First-principles data

PBE+U run on Ag2VO3F in C2/c finished: mean atomic volume = 15.6 A^3/atom [lab value: Ag2VO3F (P21/c): volume 13.13 Å³/atom (153 K, diffraction)]
PBEsol run on SnSi2C3 in Imm2, No. 44 finished: cell parameter a = 3.220 angstrom, cell length b = 9.702 angstrom, lattice parameter c = 4.587 angstrom, ρ = 4.889 g cm⁻³, mean nearest-neighbor separation = 1.923 angstrom
PBEsol run on MnFePd3Ni3 in P4mm finished: E_f = -0.11 eV atom⁻¹
PBEsol run on ordered TiGe0.25Si1.75 in C2, No. 5, uniaxial strain ∥ [001]: +1.5% finished: cell parameter a = 4.770 angstrom, cell length b = 8.219 angstrom, lattice parameter c = 8.659 angstrom, ρ = 4.507 g cm⁻³, mean nearest-neighbor separation = 2.547 angstrom, minimum distance from Si to its nearest neighbors = 2.515 angstrom
PBE+D3(BJ) run on GaBNP in P-6m2, No. 187, +2.4% equibiaxial strain in (0001) finished: mean atomic volume = 15.6 A^3/atom
SevenNet-l3i5 (machine-learned potential) run on NiCo2Si6 in P-3m1, No. 164 finished: mean atomic volume = 12.9 A^3/atom
MACE-MPA-0 (machine-learned potential) run on scandium aluminate in R3c, No. 161 finished: lowest Γ-point phonon frequency excluding acoustic modes (imaginary reported as negative) = 224.8 1/cm
LDA run on CdCl2-type nickel(II) chloride in R-3m, No. 166 finished: lowest Γ-point phonon frequency excluding acoustic modes (imaginary reported as negative) = 185.8 1/cm
revPBE run on α-tin monosulfide, uniaxial strain ∥ [001]: -0.5% finished: mh* (harmonic average over directions) = 0.277 m_e [lab value: unstrained SnS (orthorhombic, Pnma): hole mass 0.95 m_e (density-of-states)]
MACE-MPA-0+D3(BJ) (machine-learned potential) run on ordered In0.125Al0.875N in P3m1, No. 156, +1% equibiaxial strain in (10-10) finished: E_strain = 2.231 meV atom⁻¹, average in-plane stress (tensile positive) = 3.210 GPa
r2SCAN run on orthorhombic nickel monosilicide in Pnma, No. 62 finished: density of electronic states g(E) within roughly 0.2 eV on either side of the Fermi level = 0.233 states/eV per atom
PBE run on Hf6AlSiC4 in P-6m2 finished: density of electronic states g(E) within roughly 0.4 eV on either side of the Fermi level = 0.258 states/eV per atom
PBEsol run on Sn2GeSiO8 in C2, -0.75% biaxial strain in the (100) plane finished: mean atomic volume = 15.7 A^3/atom
PBE run on PdRu3Ge2Si2 in Pm, No. 6 finished: ρ = 8.659 g cm⁻³, mean nearest-neighbor separation = 2.457 angstrom, cell parameter a = 5.826 angstrom, cell length b = 3.081 angstrom, lattice parameter c = 6.529 angstrom, ∠(a, c) of the conventional cell = 90.96 degrees
PET-OMat-S (machine-learned potential) run on ordered PtNiGe0.5Si1.5 in Pm, No. 6, -0.8% equibiaxial strain in (001) finished: E_strain = 1.423 meV atom⁻¹, average in-plane stress (tensile positive) = -2.042 GPa
r2SCAN run on BaSrHfZrO6 in P2/m, at 2 GPa finished: cell parameter a = 5.832 angstrom, cell length b = 4.164 angstrom, lattice parameter c = 5.835 angstrom, ρ = 6.921 g cm⁻³, mean nearest-neighbor separation = 2.209 angstrom, minimum distance from O to its nearest neighbors = 2.064 angstrom